DFT results

Within GGA-PBE, Pb2ZrTiO6 (Pmm2) is found to have a maximum first-shell Pb–neighbour separation r_max of 2.558 Å. In the lab, unstrained SiO2 (P1) shows a volume of 14.74 Å³/atom (diffraction). Within GGA-PBEsol, SiO2 (P1) (-2.4% biaxial strain in the (001) plane) is found to have an average volume per atom of 16.8 A^3/atom. Within PET-OMAD-S (machine-learned potential), Al2AsP (Imm2) (remark: without LO-TO splitting) is found to have a highest-frequency Γ mode without LO–TO splitting of 283 cm^-1. Within rev-vdW-DF2, OsFe3B8 (Amm2) is found to have a density of electronic states g(E) within roughly 0.4 eV on either side of the Fermi level of 0.337 states/eV per atom.